Simulation summary

In the lab, CeRuPO (tetragonal ZrCuSiAs type, P4/nmm) at ambient pressure shows a saturation moment per atom of 0.1075 μB (single crystal, along c, 2 K, SQUID magnetization). When tetragonal CeRuPO (space group #129) (external pressure of 5 GPa) is calculated with DFT-LDA, the magnetization M is 0.10 Bohr magnetons per atom.
We ran rev-vdW-DF2 on hexagonal MoReS4 (space group #187) and found that its magnetization M is 0.08 Bohr magnetons per atom.
We ran PBE+D3(BJ) on orthorhombic Fe4STe3 (space group #38) and found that its magnetization M is 0.91 Bohr magnetons per atom.
Measurements on BiFeO3 (perovskite) find a saturation moment per atom of 0.01 μB (in a saturating field, 5 K, weak ferromagnetism of canted antiferromagnet, epitaxial film, SQUID magnetometry). When R-phase BiFeO3 (+1% [0001] uniaxial strain) is calculated with GGA-PBEsol (remark: not the ground state), the magnetization M is 0.64 Bohr magnetons per atom.
When K2FeP2O7 (space group P-421m) is calculated with PBE+U, the magnetization M is 0.00 Bohr magnetons per atom.
When tetragonal Sr2SnRuO6 (space group #87) is calculated with DFT-LDA, the magnetization M is 0.20 Bohr magnetons per atom.
We ran GGA-PBE on tetragonal Ba2RuVO6 (space group #123) (+2% [110] uniaxial strain) and found that its magnetization M is 0.15 Bohr magnetons per atom.
We ran GGA-PBE on HfTaCr4 (space group P63/mmc) and found that its magnetization M is 0.00 Bohr magnetons per atom.
When tetragonal CaMnSi (space group #129) (-0.75% [001] uniaxial strain) is calculated with DFT-LDA, the magnetization M is 0.61 Bohr magnetons per atom.
When Ti2VO5 (space group Cmcm) is calculated with r²SCAN, the magnetization M is 0.38 Bohr magnetons per atom.
When tetragonal CuF (space group #139) is calculated with LAK, the magnetization M is 0.04 Bohr magnetons per atom.
We ran GGA-PBEsol on hexagonal LaFe3Si2 (space group #191) and found that its magnetization M is 0.52 Bohr magnetons per atom.
When tetragonal Co4Cr4Ge7 (space group #139) is calculated with GGA-PBE, the magnetization M is 0.73 Bohr magnetons per atom.
When cubic HfCr3N4 (space group #221) is calculated with GGA-PBEsol (remark: not the ground state), the magnetization M is 1.01 Bohr magnetons per atom.
When hexagonal LiGd2Si3 (space group #191) is calculated with PBE+U, the magnetization M is 2.44 Bohr magnetons per atom.
When tetragonal MnFeNi6 (space group #123) (under biaxial strain of -2.25% in the (110) plane, other dimensions fixed) is calculated with GGA-PBEsol, the magnetization M is 1.16 Bohr magnetons per atom.